Relaxed structures from a DFT study of 3C-SiC (F-43m) with Be on 1.56% of the Si sites (7.6×10²⁰ cm⁻³); periodic array of neutral dopants, at the undoped r2SCAN lattice

They can include metastable forms, forms that only their symmetry keeps from distorting, and reference structures, such as a clean host or a free molecule. Many lattices were held, and may come from another functional.

A doped cell (1 Be, 64 C and 63 Si atoms, net moment 1.1 μB), relaxed in r2SCAN on the undoped crystal's lattice:
128
Lattice="0 8.7134 8.7134 8.7134 0 8.7134 8.7134 8.7134 0" pbc="T T T"
Si 2.157 2.161 0.008
Si 4.357 4.357 0
Si 6.552 6.556 0.008
C 1.098 1.091 1.091
C 3.268 3.269 1.087
C 5.445 5.445 1.087
C 7.622 7.616 1.091
Si 2.157 0.008 2.161
Si 0.007 2.16 2.16
Si 4.353 2.177 2.177
Si 2.178 4.353 2.176
Si 6.536 4.361 2.177
Si 4.361 6.536 2.176
Si 8.705 6.556 2.161
Si 6.554 8.706 2.16
C 3.268 1.087 3.269
C 1.088 3.269 3.269
C 5.446 3.268 3.268
C 3.267 5.447 3.267
C 7.626 5.445 3.269
C 5.445 7.625 3.269
C 9.802 7.624 3.268
C 7.624 9.803 3.267
Si 4.357 0 4.357
Si 2.178 2.176 4.353
Si 6.536 2.177 4.361
Si 4.357 4.356 4.356
Si 8.714 4.357 4.357
Si 6.538 6.536 4.353
Si 10.89 6.537 4.355
Si 8.713 8.713 4.352
Si 6.537 10.89 4.353
C 5.445 1.087 5.445
C 3.267 3.267 5.447
C 7.626 3.269 5.445
C 1.089 5.442 5.442
C 5.446 5.447 5.447
C 9.803 5.446 5.446
C 3.271 7.624 5.442
C 7.624 7.625 5.446
C 11.981 7.624 5.446
C 5.446 9.804 5.446
C 9.802 9.803 5.446
C 7.622 11.981 5.446
Si 4.361 2.176 6.536
Si 6.538 4.353 6.536
Si 10.89 4.355 6.537
Si 4.357 6.537 6.537
Si 8.713 6.534 6.534
Si 13.072 6.537 6.537
Si 6.535 8.714 6.534
Si 10.892 8.713 6.534
Si 4.357 10.893 6.536
Si 8.713 10.892 6.534
Si 6.533 13.07 6.536
Si 10.89 13.07 6.537
Si 6.552 0.008 6.556
Si 8.705 2.161 6.556
C 1.172 7.541 7.541
C 7.622 1.091 7.616
C 5.445 3.269 7.625
C 9.802 3.268 7.624
C 3.271 5.442 7.624
C 7.624 5.446 7.625
C 11.981 5.446 7.624
C 5.446 7.625 7.625
C 9.802 7.624 7.624
C 14.158 7.624 7.624
C 3.269 9.807 7.625
C 7.624 9.803 7.624
C 11.98 9.803 7.625
C 5.446 11.981 7.624
C 9.802 11.981 7.625
C 7.62 14.157 7.625
Si 6.554 2.16 8.706
Si 8.713 4.352 8.713
Si 6.535 6.534 8.714
Si 10.892 6.534 8.713
Si 4.354 8.714 8.714
Si 8.713 8.713 8.713
Si 13.075 8.713 8.713
Si 6.534 10.892 8.714
Si 10.892 10.892 8.714
Si 8.713 13.073 8.714
Si 13.074 13.066 8.718
Si 10.892 15.248 8.735
Be 17.308 8.832 8.832
C 7.624 3.267 9.803
C 5.446 5.446 9.804
C 9.802 5.446 9.803
C 3.269 7.625 9.807
C 7.624 7.624 9.803
C 11.98 7.625 9.803
C 5.445 9.803 9.803
C 9.802 9.803 9.803
C 14.16 9.803 9.803
C 7.624 11.981 9.803
C 11.981 11.981 9.804
C 9.801 14.157 9.807
Si 6.537 4.353 10.89
Si 4.357 6.536 10.893
Si 8.713 6.534 10.892
Si 6.534 8.714 10.892
Si 10.892 8.714 10.892
Si 8.713 10.892 10.892
Si 13.074 10.89 10.89
Si 10.891 13.07 10.893
C 7.622 5.446 11.981
C 5.446 7.624 11.981
C 9.802 7.625 11.981
C 7.624 9.803 11.981
C 11.981 9.804 11.981
C 9.802 11.981 11.981
C 14.159 11.981 11.981
C 11.981 14.159 11.982
Si 6.533 6.536 13.07
Si 10.89 6.537 13.07
Si 8.713 8.714 13.073
Si 13.074 8.718 13.066
Si 10.891 10.893 13.07
Si 13.07 13.07 13.07
Si 17.422 13.066 13.066
C 7.62 7.625 14.157
C 9.801 9.807 14.157
C 11.981 11.982 14.159
C 14.158 14.159 14.159
Si 10.892 8.735 15.248
Si 17.405 15.248 15.248

A doped cell (1 Be, 64 C and 63 Si atoms, net moment 1.6 μB), relaxed in r2SCAN on the undoped crystal's lattice:
128
Lattice="0 8.7134 8.7134 8.7134 0 8.7134 8.7134 8.7134 0" pbc="T T T"
Be 0 0 0
Si 2.161 2.161 0
Si 6.552 6.552 0
C 1.105 1.105 1.105
C 3.269 3.269 1.088
C 5.444 5.444 1.088
C 7.608 7.608 1.105
Si 2.161 0 2.161
Si 0 2.161 2.161
Si 4.354 2.176 2.176
Si 2.176 4.354 2.176
Si 6.537 4.36 2.176
Si 4.36 6.537 2.176
Si 8.713 6.552 2.161
Si 6.552 8.713 2.161
C 3.269 1.088 3.269
C 1.088 3.269 3.269
C 5.446 3.267 3.267
C 3.267 5.446 3.267
C 7.625 5.444 3.269
C 5.444 7.625 3.269
C 9.803 7.624 3.269
C 7.624 9.803 3.269
Si 2.176 2.176 4.354
Si 6.537 2.176 4.36
Si 4.357 4.357 4.357
Si 2.176 6.537 4.36
Si 6.537 6.537 4.354
Si 10.891 6.536 4.355
Si 8.713 8.713 4.353
Si 6.536 10.891 4.355
C 5.444 1.088 5.444
C 3.267 3.267 5.446
C 7.625 3.269 5.444
C 1.088 5.444 5.444
C 5.446 5.446 5.446
C 9.804 5.446 5.446
C 3.269 7.625 5.444
C 7.625 7.625 5.446
C 11.981 7.623 5.446
C 5.446 9.804 5.446
C 9.802 9.802 5.446
C 7.623 11.981 5.446
Si 4.36 2.176 6.537
Si 2.176 4.36 6.537
Si 6.537 4.354 6.537
Si 10.891 4.355 6.536
Si 4.354 6.537 6.537
Si 8.713 6.535 6.535
Si 13.071 6.536 6.536
Si 6.535 8.713 6.535
Si 10.892 8.713 6.535
Si 4.355 10.891 6.536
Si 8.713 10.892 6.535
Si 6.536 13.071 6.536
Si 6.552 0 6.552
Si 8.713 2.161 6.552
Si 0 6.552 6.552
Si 2.161 8.713 6.552
C 7.608 1.105 7.608
C 5.444 3.269 7.625
C 9.803 3.269 7.624
C 3.269 5.444 7.625
C 7.625 5.446 7.625
C 11.981 5.446 7.623
C 1.105 7.608 7.608
C 5.446 7.625 7.625
C 9.803 7.624 7.624
C 14.158 7.624 7.624
C 3.269 9.803 7.624
C 7.624 9.803 7.624
C 11.981 9.802 7.625
C 5.446 11.981 7.623
C 9.802 11.981 7.625
C 7.624 14.158 7.624
Si 6.552 2.161 8.713
Si 8.713 4.353 8.713
Si 6.535 6.535 8.713
Si 10.892 6.535 8.713
Si 2.161 6.552 8.713
Si 4.353 8.713 8.713
Si 8.713 8.713 8.713
Si 13.074 8.713 8.713
Si 6.535 10.892 8.713
Si 10.892 10.892 8.713
Si 8.713 13.074 8.713
Si 13.07 13.07 8.718
C 7.624 3.269 9.803
C 5.446 5.446 9.804
C 9.802 5.446 9.802
C 3.269 7.624 9.803
C 7.624 7.624 9.803
C 11.981 7.625 9.802
C 5.446 9.802 9.802
C 9.803 9.803 9.803
C 14.158 9.803 9.803
C 7.625 11.981 9.802
C 11.981 11.981 9.804
C 9.803 14.158 9.803
Si 6.536 4.355 10.891
Si 4.355 6.536 10.891
Si 8.713 6.535 10.892
Si 6.535 8.713 10.892
Si 10.892 8.713 10.892
Si 8.713 10.892 10.892
Si 13.071 10.891 10.891
Si 10.891 13.071 10.891
C 7.623 5.446 11.981
C 5.446 7.623 11.981
C 9.802 7.625 11.981
C 7.625 9.802 11.981
C 11.981 9.804 11.981
C 9.804 11.981 11.981
C 14.159 11.981 11.981
C 11.981 14.159 11.981
Si 6.536 6.536 13.071
Si 8.713 8.713 13.074
Si 13.07 8.718 13.07
Si 10.891 10.891 13.071
Si 8.718 13.07 13.07
Si 13.07 13.07 13.07
Si 17.422 13.07 13.07
Si 13.07 17.422 13.07
C 7.624 7.624 14.158
C 9.803 9.803 14.158
C 11.981 11.981 14.159
C 14.159 14.159 14.159
Si 13.07 13.07 17.422
